Simulation summary

[PBEsol] ReB2-type RuB2 (P63/mmc), +2% uniaxial strain along [0001], other dimensions held (remark: without LO-TO splitting): ω_max(Γ) = 673 cm-1
[r2SCAN] SrHOI (P63mc, hexagonal), at p = 6 GPa: calculated smallest direct gap = 4.608 eV
[EAM (force field)] MgPd2Ag (Fm-3m) (remark: without LO-TO splitting): ω_max(Γ) = 312 cm-1
[TASK] ZnPtHf (P-62m, hexagonal): DOS within ~0.4 eV of E_F = 0.507 states/eV per atom
[r2SCAN+D3(BJ)] AgNCO (P21/m, monoclinic): V/N = 14.1 A^3/atom; vs lab value: volume 14.89 Å³/atom (diffraction)
[SOGGA] ZnCa4Ba (P4/mmm, tetragonal): DOS within ~0.4 eV of E_F = 1.159 states/eV per atom
[HSE12s] SnSrN (P4/nmm, tetragonal): elastic stiffness constant C33 = 227.2 GPa, elastic stiffness constant C44 = 44.28 GPa, VRH Poisson's ratio = 0.255, isotropic aggregate V_P = 4.606 km/s, polycrystalline transverse sound velocity = 2.643 km/s, θ_D^el = 317.6 K
[r2SCAN] Rh2MoW (Pmm2, orthorhombic): density = 13.86 g/cm^3, average nearest-neighbor distance ⟨d_NN⟩ = 2.702 Å, lattice constant a = 2.738 Å, b-axis lattice constant = 4.415 Å, lattice parameter c = 4.813 Å, average of the 11 shortest interatomic distances from the Rh site = 2.738 Å